At the rev-vdW-DF2 level, TlHSe in I4mm shows a formation energy of -0.10 eV per atom.
According to PET-OMAD-S (machine-learned potential), marcasite FeS$_{2}$ in Pnnm (at 4 GPa) (remark: without LO-TO splitting) has a highest zone-center phonon of 472 cm⁻¹. When FeS2 (Pnnm) at ambient pressure is measured, the highest zone-centre phonon is 455 cm⁻¹ (Raman scattering).
According to DFT-r2SCAN, SnSi3O8 in C2/m has a volume of 8.8 Å³ per atom.
At the DFT-PBEsol level, cubic Na3SbSe4 in I-43m shows a calculated band gap of 0.86 eV.
At the DFT-r2SCAN level, NiRh$_{2}$ScB in P4/mmm shows a lattice constant a of 4.099 Å, a lattice constant c of 3.857 Å, a density of 8.206 g/cm³, a mean distance to the nearest neighbour of 2.154 Å, a shortest distance from B to its first shell of neighbours of 1.928 Å and a longest distance from B to its first shell of neighbours of 2.050 Å.
At the PET-OMAD-S (machine-learned potential) level, TiZr$_{2}$GeO$_{8}$ in C222 shows a volume of 12.5 Å³ per atom.
According to PBEsol+D3, SrBaO$_{4}$ in Cmmm (+0.5% biaxial strain in the (100) plane) has a volume of 15.0 Å³ per atom.
At the PBEsol+D3(BJ) level, BiPbCsI$_{6}$ in P312 shows an electron effective mass of 0.59 electron masses.
According to DFT-PBEsol, Ga$_{4}$AlP$_{2}$Bi$_{3}$ in R3m has a density of states within about 0.2 eV of the Fermi level of 0.117 states/eV per atom.
According to DFT (LDA), Al$_{2}$GaInSb$_{4}$ in Amm2 has a formation energy of -0.11 eV per atom.
At the DFT-PBEsol level, Mo$_{3}$Ta in Immm shows a density of states within about 0.4 eV of the Fermi level of 0.517 states/eV per atom and a highest zone-centre vibration of the computed cell of 261.0 cm⁻¹.
According to DFT-PBEsol, CsSbTeO6 in P312 has a formation energy of -1.43 eV per atom.
According to OFR2, Ge$_{2}$S$_{3}$Te in P3m1 has a density of states within about 0.2 eV of the Fermi level of 0.368 states/eV per atom.
At the RS-DDH level, thortveitite-type Y$_{2}$Si$_{2}$O$_{7}$ shows a calculated band gap of 7.99 eV.
According to DFT-HSE06, NbHfZrN$_{3}$ in P3m1 (-2.25% biaxial strain in the (0001) plane, other dimensions held) has a calculated band gap of 0.00 eV.
At the SevenNet-l3i5 (machine-learned potential) level, CuFe$_{3}$ in P6$_{3}$/mmc (remark: without LO-TO splitting) shows a highest zone-center phonon of 244 cm⁻¹.
According to optB88-vdW, In3Al3As2N3Sb in Cm (remark: doubtful: it includes the strain energy of another functional's geometry) has a formation energy of -0.27 eV per atom.
At the PET-OMat-S+D3(BJ) (machine-learned potential) level, Mg$_{2}$Cd$_{3}$Te$_{5}$ in Imm2 shows a mean lattice thermal conductivity at 300 K of 2.889 W/(m K) and a mean lattice thermal conductivity at 300 K with a single isotope of each element of 2.925 W/(m K).
At the DFT (LDA) level, Ti2C in P-3m1 shows a density of states within about 0.2 eV of the Fermi level of 0.795 states/eV per atom.
According to DFT-HSE06, MgY2ScP in P4/mmm has a lowest optical phonon at the zone centre (negative if imaginary) of 86.97 cm⁻¹.
At the DFT-PBEsol level, InAu$_{2}$Y$_{3}$ in P4/mmm shows a formation energy of -0.77 eV per atom.
At the r²SCAN+D3(BJ) level, SnHfO$_{4}$ in I$\bar{4}$m2 shows a volume of 13.8 Å³ per atom.
At the N12 level, VAlSr$_{2}$O$_{6}$ in Fm$\bar{3}$m (remark: doubtful) shows a static dielectric constant of 42.8.
At the DFT-r2SCAN level, NbAlBa$_{2}$O$_{6}$ in Fm$\bar{3}$m (at 3 GPa) shows a static dielectric constant of 24.7.
At the DFT-r2SCAN level, L12 Rh$_{3}$Ti shows a density of states within about 0.2 eV of the Fermi level of 0.867 states/eV per atom, a mean Fermi velocity of 4.248 10⁵ m/s, a Drude plasma energy (mean over directions) of 6.184 eV and a resistivity times mean free path, ρλ (mean over directions) of 7.167 10⁻¹⁶ Ω m².
At the r²SCAN+rVV10 level, SnIrMnTi in F$\bar{4}$3m shows an electron effective mass of 0.66 electron masses.
At the DFT-PBEsol level, KBC in P63/mmc shows a formation energy of 0.21 eV per atom.
At the DFT-HSE06 level, LaLuCN2O2 in P3m1 shows a density of 6.129 g/cm³, a mean distance to the nearest neighbour of 1.814 Å, a lattice constant a of 3.825 Å, a lattice constant c of 8.253 Å and a mean distance from the Lu site to its 4 nearest neighbours of 2.255 Å.
According to DFT-r2SCAN, SnSi2CGe2 in Imm2 (remark: without LO-TO splitting) has a highest zone-center phonon of 535 cm⁻¹.
At the DFT-PBEsol level, Ta$_{2}$Ca$_{2}$O$_{7}$ in Fd$\bar{3}$m (at 2.5 GPa) shows a static dielectric constant of 56.3. In experiments on Ta2Ca2O7 (monoclinic weberite polytype) at ambient pressure, the static permittivity is 22.6 (ceramic, microwave frequency, corrected for porosity).
At the DFT (LDA) level, NiCoB in Fmmm shows a density of states within about 0.4 eV of the Fermi level of 1.035 states/eV per atom, a spin polarisation near the Fermi level of -10.53 % and a largest spin moment on one atom of 0.419 μB.
According to OFR2, LuNaS$_{2}$ in R$\bar{3}$m (-1.5% biaxial strain in the (0001) plane) has a calculated smallest direct gap of 3.124 eV.